Computed values

Within vdW-DF3-opt2, Ba₂ZrSe₂S₂ in I4/mmm, #139 is found to have a formation energy of -2.0 eV/atom.

the titanium chromium carbide TiCrC₂ in R3̄m, #166 was studied in r²SCAN, where its volume equals 9 Å³/atom.

Interstitial He in Ti4Ru7As6 in Im-3m was studied in revTPSS (remark: in a cell of 17 atoms), where its binding energy of one added He atom equals -2.03 eV and its volume that one added He atom takes up equals 5.7 Å³.

Li3Ba4CuP4 in P63/mmc was studied in the study of doping limits (r2SCAN+rVV10, against HSE06's band edges), where its p-type doping limit above the valence-band top equals -0.41 eV and its n-type doping limit below the conduction-band bottom equals 0.30 eV.

a (112)-oriented diplatinum silicide surface in I4/mmm, #139 was studied in r2SCAN+rVV10, where its surface energy equals 1.8 J/m2.

Within r2SCAN+U, MgVSi₂O₆ in P2₁/c, #14 is found to have a bulk modulus of 118 GPa.

The point defect Agᵢ in magnesium tin selenide Mg₂SnSe₄ in P4₁22, #91 was studied in r2SCAN+rVV10, where its change of the cell's net moment with one Ag atom added equals 0.00 μB.

Ca₄Ni₄MoO₃(PO₄)(P₂O₇)₃ in P1, #1 was studied in r2SCAN+U, where its formation energy equals -2.5 eV/atom.

A (32̄1̄2)-oriented surface of Sc-Ti-Ru compound ScTi₆Ru₇ in R3̄, #148 was studied in r²SCAN, where its surface energy equals 2.7 J/m2.

Within r²SCAN, a (101)-oriented surface of Na-Zr-Pd compound NaZrPd₆ in P4/mmm, #123 is found to have a work function of 4.0 eV.

As2O5 in C2/c was studied in r²SCAN, where its electronic permittivity by r2SCAN equals 3.87.

Within HSE, Ag10AuTc(PO4)4 in I-4 is found to have a computed least direct gap of 1.74 eV.

Within rev-vdW-DF2, the platinum gallium selenide PtGaSe₃ in P3̄m1, #164 is found to have a formation energy of -0.4 eV/atom.

Within r²SCAN, TaWN2 in P-6m2 is found to have a bulk modulus of 379 GPa.

Within r2SCAN+rVV10, against HSE06's band edges, the point defect Sb_{Te} in Mg₂TeSe in I4̄2d, #122 is found to have a defect's donor level, below the conduction-band bottom of 2.45 eV, a defect's acceptor level, above the valence-band top of 1.51 eV, a defect's deepest level, from the nearer band edge of 1.51 eV, a peak energy of the acceptor's emission of 1.29 eV and a defect's classical barrier to capture of 0.88 eV.

Within r²SCAN, the Hf-Pd-Au compound Hf₄PdAu in P4/mmm, #123 is found to have a bulk modulus of 144 GPa.

the strontium nickel oxide Sr₁₈Ni₉O₃₅ in Immm, #71 was studied in r²SCAN, where its volume equals 13 Å³/atom.

quicklime in P6₃/mmc, #194 was studied in r²SCAN, where its bulk modulus equals 116 GPa. Measurements on CaO (Fm-3m) find a bulk modulus of 114 GPa (298 K, crystalline).

the lithium scandium telluride LiScTe₂ in Fd3̄m, #227 was studied in r²SCAN, where its shear modulus equals 25 GPa and its Young's modulus equals 62 GPa.

Within GGA-PBEsol, a (210)-oriented perovskite NaWO₃ surface is found to have a surface energy of 1.5 J/m2.

Within HSE, wurtzite gallium arsenide in P6₃mc, #186 is found to have a computed band gap of 1.4 eV. As measured, GaAs (zincblende, F-43m) has a band gap of 1.42 eV (300 K, spectroscopic ellipsometry).

the zirconium nitride Zr₅N₆ in Cmcm, #63 was studied in r²SCAN, where its density equals 6.65 g/cm³, its energy above competing phases equals 18 meV/atom, its cohesive energy equals 7.04 eV/atom and its states at Fermi level equals 0.24 per eV per atom.

Within r²SCAN, the W-Co-Ni compound WCo₃Ni₂ in P6̄2m, #189 is found to have a volume of 11 Å³/atom.

Within GGA-PBEsol, the niobium platinum carbide Nb₃PtC₂ in P6₃/mmc, #194 is found to have a bulk modulus of 261 GPa.

Cd₂Sb₄SiBr₈ in P3m1, #156 was studied in r2SCAN+rVV10, where its magnetic moment equals 0.0 μB/atom.

MgHgO2 in R-3m was studied in HSE, where its magnetic moment equals 0.0 μB/atom.

Sc₃MgB₄H in P3m1, #156 was studied in r²SCAN, where its volume equals 12 Å³/atom.

Within HSE, O3-type sodium chromite is found to have a magnetic moment of 0.0 μB/atom.

BiAl₅Si₂Te₄ in C2/m, #12 was studied in r2SCAN+D4, where its magnetic moment equals 0.0 μB/atom.

Sr₄Ag₆MgHg(AsO₄)₆ in P1̄, #2 was studied in r2SCANh, where its computed least direct gap equals 2.42 eV, its computed band gap with spin-orbit coupling equals 2.40 eV, its density equals 5.72 g/cm³ and its energy above competing phases equals 33 meV/atom.

Within r²SCAN, the lanthanum neodymium oxide La₂NdO₄ in P3m1, #156 (remark: 4f levels left out) is found to have a computed least direct gap of 1.03 eV.

Within r2SCAN+rVV10, CuZn₅S₅Br in Pmc2₁, #26 is found to have a mean surface energy of the equilibrium shape of 0.37 J/m², a share of the equilibrium shape on its main form of face of 62 %, a flatness of the equilibrium shape of 2.85 and a formation energy of a 5 nm particle of -0.775 eV per atom.